Simulation summary

HSE06 with spin-orbit coupling gives rock-salt AgI a calculated band gap of 1.4 eV. In experiments on AgI (P63mc), the band gap is 2.8 eV.
r2SCAN+rVV10 gives As1 Bi1 Ga1 K1 Sb2 (#62) a calculated band gap of 0.5 eV.
HSE06 predicts that Mg1 Te8 (#5) has a calculated band gap of 1.0 eV.
HSE06 predicts that Al1 Ga1 Rb2 Sn4 (#4) has a calculated band gap of 0.9 eV.